Simulation summary

In2HfZrSi2 in P-3m1
functional: PET-OMAD-S (machine-learned potential)
atomic volume: 18.8 Å3/atom

PtWS4 in P2/m
functional: rev-vdW-DF2
atomic volume: 18.9 Å3/atom

Sn5Ge3O8 in Cm
functional: rVV10
enthalpy of formation: -1.35 eV per atom

aluminum antimonide, biaxially strained by +3% in the (001) plane
functional: SCAN
lowest zone-center optical phonon frequency (negative if imaginary): 305.7 cm^-1

Al in Fm-3m, started as fcc
functional: EAM (force field)
polycrystalline shear modulus in the Voigt-Reuss-Hill approximation: 25.65 GPa
E_VRH: 69.05 GPa
energy with respect to the hexagonal close-packed structure: -1.16 meV atom⁻¹
experiment: shear modulus 26.1 GPa, Young's modulus 68.9 GPa (fcc, 298 K)

FeNi2O4 in Fd-3m, no. 227, biaxially strained by +1.6% in the (001) plane
functional: PBEsol
remark: doubtful
density of states within about 0.4 eV of the Fermi energy: 0.820 states/eV per atom

MgHf2O5 in Cmcm
functional: SCAN
remark: doubtful: it includes the strain energy of another functional's geometry
enthalpy of formation: -3.68 eV per atom

Cd2CrMoO8 in I-4m2
functional: r²SCAN
remark: doubtful
density: 5.040 g/cm3
nearest-neighbor distance averaged over all atoms: 1.806 Å
unit-cell edge length a: 7.097 Å
unit cell dimension c: 6.551 Å
average nearest-neighbor distance at the 8-coordinate Cd site: 2.444 Å

SnReS2Se2 in P3m1, no. 156
functional: rev-vdW-DF2
density of states within about 0.2 eV of the Fermi energy: 0.438 states/eV per atom
spin polarization around the Fermi energy: 46.64 %
largest local magnetic moment (spin contribution): 0.815 μB

CdIn in P-6m2, no. 187
functional: PBE
density of states within about 0.2 eV of the Fermi energy: 0.449 states/eV per atom
single-crystal elastic constant C11: 41.54 GPa
single-crystal elastic constant C12: 34.19 GPa
single-crystal elastic constant C13: 29.64 GPa
single-crystal elastic constant C33: 45.77 GPa
single-crystal elastic constant C44: -0.66 GPa

ZIS in I-4, no. 82
functional: PBEsol
elastic-constant Debye temperature TD: 250.3 K

CoNiO3 in R-3, -4.5% biaxial strain in the (0001) plane
functional: CHGNet 0.3.0 (machine-learned potential)
atomic volume: 9.1 Å3/atom

Mg4Cu4S5Se3 in R3m
functional: PET-OMat-S (machine-learned potential)
lowest zone-center optical phonon frequency (negative if imaginary): 12.98 cm^-1

lead(II,IV) oxide in P42/mbc, no. 135, -1% strain applied along the [100] axis
functional: PET-OMAD-S (machine-learned potential)
atomic volume: 18.7 Å3/atom
experiment: unstrained Pb3O4 (P42/mbc): volume 18.20 Å³/atom (293 K, diffraction)

ordered LiTa0.5Nb0.5O3 in R-3, no. 148, -1.5% strain applied along the [11-20] axis
functional: PBE
strain energy per atom: 1.847 meV atom⁻¹
σ_uniaxial (tensile > 0): -3.300 GPa

Ta4Nb2N3 in Cm, -1% biaxial strain in the (001) plane
functional: r²SCAN
unit-cell edge length a: 5.253 Å
b: 9.073 Å
unit cell dimension c: 4.998 Å
density: 13.27 g/cm3
nearest-neighbor distance averaged over all atoms: 2.144 Å
shortest bond length from Ta to its first coordination sphere: 2.135 Å

Mg3NiO4 in Pm-3m, no. 221
functional: PBEsol
remark: doubtful
orientationally averaged effective hole mass (harmonic average): 0.796 m₀

Pb2ZrSnO6 in Amm2, no. 38
functional: MACE-MPA-0 (machine-learned potential)
remark: without LO-TO splitting
highest optical phonon frequency at Γ: 705 cm^-1

Y2Ni3SbCl in R3m, no. 160
functional: PBEsol
density of states within about 0.2 eV of the Fermi energy: 0.597 states/eV per atom

HfWTi2O8 in Cm, no. 8
functional: PET-MAD-S 1.6 (machine-learned potential)
atomic volume: 12.8 Å3/atom

HfNiSi in F-43m, no. 216
functional: PBEsol
unit-cell edge length a: 5.734 Å
density: 9.344 g/cm3
nearest-neighbor distance averaged over all atoms: 2.483 Å
shortest bond length from Hf to its first coordination sphere: 2.483 Å
longest Hf–neighbour distance in the first coordination sphere: 2.483 Å

sodium lanthanum titanate in I-42m, no. 121, at 2 GPa
functional: MACE-MPA-0 (machine-learned potential)
atomic volume: 11.7 Å3/atom

bismuth telluride chloride in P63mc, no. 186, ε_biax = +2% in the (0001) plane, all other strains zero
functional: GW (G0W0@LDA)
calculated direct band gap: 1.673 eV
experiment: BiTeCl (P63mc): band gap 0.77 eV (an absorption edge that doping may raise slightly, at 5 K, by infrared transmission, on thin flakes)

In2GaTe2S2 in Pm, no. 6
functional: PBE+D3(BJ)
density of states within about 0.4 eV of the Fermi energy: 0.275 states/eV per atom